Compound	Symmetry	System	Functional	Remark	V/N [Å³/atom]	expt.
Ta$_{2}$Ru$_{4}$CoNi	P4/mmm, No. 123	-2% [001] uniaxial strain	DFT-PBEsol	-	13	-
MgCu2F12	P-4m2	-	PBEsol+D3(BJ)	-	13	-
HfTi$_{3}$O$_{8}$	Cm, No. 8	+1% (100) biaxial strain	DFT-PBEsol	-	12	-
NbMo2SiC4	P3m1	P3m1 order with 40% unlike pairs	PET-OMat-S (machine-learned potential)	-	13	-
Fe$_{2}$AlB$_{2}$ MAB phase	-	+0.8% (001) biaxial strain	DFT-PBEsol	-	9	unstrained Fe2AlB2 (Cmmm): volume 9.28 Å³/atom (diffraction)
MoPt$_{3}$	Pm$\bar{3}$m, No. 221	-1.5% (001) biaxial strain	DFT (r2SCAN)	doubtful	15	-
Hf2TaTe6	C2/m	-	rVV10	-	31	-
C$_{2}$Br$_{6}$Se	P2$_{1}$/m, No. 11	at p = 3 GPa	rev-vdW-DF2	-	25	-
orthorhombic BaSi$_{2}$	-	-	hybrid DFT (HSE06)	-	29	volume 29.03 Å³/atom (diffraction)
Nb6FeSn2	P-62m	-	DFT (r2SCAN)	-	18	-
C$_{26}$H$_{10}$N$_{4}$Te$_{4}$	P$\bar{1}$, No. 2	-	rVV10	-	14	-
Cu$_{2}$TiSeTe$_{2}$	Cmc2$_{1}$, No. 36	-	BEEF-vdW	-	23	-
InGa$_{4}$As$_{3}$Bi$_{2}$	R3m, No. 160	-	DFT-PBEsol	-	27	-
Sn$_{5}$S$_{6}$Te$_{4}$	P3m1, No. 156	-	rev-vdW-DF2	-	26	-
Zr5Ru4Co	P4/mmm	-	DFT-PBEsol	-	17	-
SnGe$_{5}$SeTe$_{5}$	Pm, No. 6	-	DFT (r2SCAN)	-	28	-
Fe$_{2}$Co$_{2}$Ni$_{3}$	Cmmm, No. 65	-	EAM (force field)	-	11	-
Na$_{3}$Al$_{3}$Ga$_{2}$N$_{6}$	P$\bar{6}$, No. 174	-	DFT (LDA)	-	12	-
Mg$_{4}$HgTe$_{5}$	R$\bar{3}$m, No. 166	at p = 4 GPa	MACE-MPA-0 (machine-learned potential)	-	25	-
NpPd$_{5}$Al$_{2}$	I4/mmm, No. 139	-	DFT (r2SCAN)	not the ground state	16	-
BaSnCl$_{4}$	P4/mmm, No. 123	-	DFT (LDA)	-	28	-
Sc8Fe3RuPd4	I4/mmm	-	PET-MAD-S 1.6 (machine-learned potential)	-	16	-
LiAg2PS4	I-42m	-	r²SCAN+D3(BJ)	-	21	-
SiBr4	I-43m	at 1 GPa	PET-MAD-S 1.6+D3(BJ) (machine-learned potential)	-	34	SiBr4 (P21/c) at ambient pressure: volume 33.91 Å³/atom (147 K, diffraction)